Computed values

[PBEsol] ScZrBi (I4/mmm, tetragonal), V_Bi× defect, 30-site supercell, all Δμ = 0 relative to the elemental phases: formation enthalpy = 3.78 eV
[r²SCAN-L] La2CoAl8 (Cmmm): average DOS within approximately ±0.4 eV of the Fermi level = 0.353 states/eV per atom
[r2SCAN] In2AlN3 (P-3m1), (11-20) surface, 4.7 Å film: calculated electronic band gap = 0.00 eV
[r²SCAN+D3(BJ)] Ta₂Cr₂O₁₁ (R3̄m, rhombohedral), nanosheet, 1-layer slab: mean nearest-neighbor separation = 1.715 angstrom, thickness d from the bottommost to the topmost atom = 8.788 angstrom, length of lattice vector a = 5.519 angstrom
[LDA] Li₄MgCdCo₂N₄ (Pm, monoclinic) (remark: not the ground state): average DOS within approximately ±0.4 eV of the Fermi level = 0.501 states/eV per atom, spin polarization ratio near the Fermi energy = -11.48 %, highest spin magnetic moment among all atomic sites = 1.476 μ_B
[PBEsol] Zr₅Ru₄Cu (P4/mmm, tetragonal): average DOS within approximately ±0.2 eV of the Fermi level = 0.483 states/eV per atom
[r²SCAN+rVV10] MnGe₂ (I4/mcm, tetragonal), (100) facet, 11.7 Å thin film: electron work function = 4.70 eV
[r2SCAN] MgZn₂WO₆ (R3, rhombohedral), V_Mg× defect, 40-site supercell, all Δμ = 0 relative to the elemental phases (remark: doubtful: it includes the strain energy of another functional's geometry): formation enthalpy = 9.01 eV
[MACE-MPA-0 (machine-learned potential)] Pd₈Au₃ (C2/m, monoclinic): bulk modulus K = 145 GPa
[BEEF-vdW] SnGeTe₃ (P3̄1m, trigonal), nanosheet, 1-layer slab: cleaving energy = 0.21 J/m²
[r2SCAN] BaMgBiH (P3m1, trigonal), Biᵢ× defect, 32-site supercell, all Δμ = 0 relative to the elemental phases: formation enthalpy = 3.66 eV
[r²SCAN+SOC] Ba₂RhPdGa (P4/nmm, tetragonal): average DOS within approximately ±0.4 eV of the Fermi level = 0.410 states/eV per atom
[r2SCAN] Zr₆Zn₅In (Immm, orthorhombic), (001) facet, 6.5 Å thin film: mean nearest-neighbor separation = 2.856 angstrom, slab thickness between the outermost nuclei = 4.779 angstrom, smallest interatomic separation = 2.818 angstrom
[LDA] KLaS2 (R-3m), (11-20) surface, 8.5 Å film: calculated electronic band gap = 2.38 eV; vs experiment: KLaS2 (R-3m): band gap 3.82 eV (doped, band edge in photoluminescence excitation)
[r²SCAN+D3(BJ)] ZnAs₂F₁₂ (P1̄, triclinic): formation enthalpy = -2.34 eV atom⁻¹
[r2SCAN] Sc₄Te₄Se (C2/m, monoclinic): volume = 26.5 Å³ per atom
[PBEsol] Pt₃Ni (Pmmm, orthorhombic), (110) facet, 4.4 Å thin film: electron work function = 5.63 eV
[r2SCAN] K₂ZnTe₂ (C2/c, monoclinic), Cuᵢ× defect, 30-site supercell, all Δμ = 0 relative to the elemental phases: formation enthalpy = 2.36 eV
[PBEsol] Ni₆In₂C (P4/mmm, tetragonal), Nᵢ× defect, 36-site supercell (remark: doubtful: the cell's symmetry or starting geometry may have kept it from a lower structure): average DOS within approximately ±0.4 eV of the Fermi level = 0.638 states/eV per atom
[r2SCAN] Sr₂TiAlO₆ (Fm3̄m, cubic), La_Sr defect, on 1 of 8 sublattice sites: average DOS within approximately ±0.4 eV of the Fermi level = 0.399 states/eV per atom
[r²SCAN+D3(BJ)-ATM] Sc2PBi (R-3m), neutral P vacancy, 28-atom cell, from the pure elements: formation enthalpy = 4.29 eV
[HSE06] TaNbSi₂P₂ (P4mm, tetragonal), C_P defect (next to 4 Nb, 4 P and 1 Ta), on 1 of 16 sublattice sites: ΔE_sub = 3.62 eV
[LDA] YSc₄AlN₆ (P3m1, trigonal), V_Y× defect, 48-site supercell, all Δμ = 0 relative to the elemental phases (remark: doubtful: it includes the strain energy of another functional's geometry): formation enthalpy = 8.65 eV
[PBEsol] ScCu5Ga7 (Cm), Al substituting for Ga (next to 4 Cu, 9 Ga and 1 Sc), 1 in 14: ΔE_sub = -0.05 eV
[r2SCAN] FePt₂, (101̄0) surface slab, with a thickness of about 15 Å: net magnetization = 1.38 μB per atom
[r2SCAN] TiVRu₄Ni₂ (Cmmm, orthorhombic): average DOS within approximately ±0.4 eV of the Fermi level = 0.845 states/eV per atom, excess enthalpy over a mechanical mixture of P4/mmm VRu₂Ni and P4/mmm TiRu₂Ni = -3.179 meV atom⁻¹
[r2SCAN] AlIn₃As₄ (P4̄3m, cubic), Si_As defect, on 1 of 16 sublattice sites: calculated largest gap near E_F = 0.693 eV, calculated HOMO-LUMO gap = 0.000 eV
[r2SCAN] WSnO₄ (P2₁3, cubic), Ga_Sn defect, on 1 of 4 sublattice sites: total magnetization of the cell = 0.999 μ_B, highest spin magnetic moment among all atomic sites = 0.448 μ_B
[r2SCAN] Ni3AgSn3 (Cm), (010) surface, 6.1 Å film: electron work function = 4.45 eV
[PET-OMAD-S (machine-learned potential)] LaZnPO (P4/nmm), (101) surface, 3.6 Å film: surface energy per unit area = 0.56 J/m²
[HSE06] AuCu₂ (P6₃/mmc, hexagonal): average DOS within approximately ±0.4 eV of the Fermi level = 0.224 states/eV per atom
[HSE06] CoTi₂S₄ (C2/m, monoclinic), (001) facet, 5.1 Å thin film: average DOS within approximately ±0.2 eV of the Fermi level = 0.305 states/eV per atom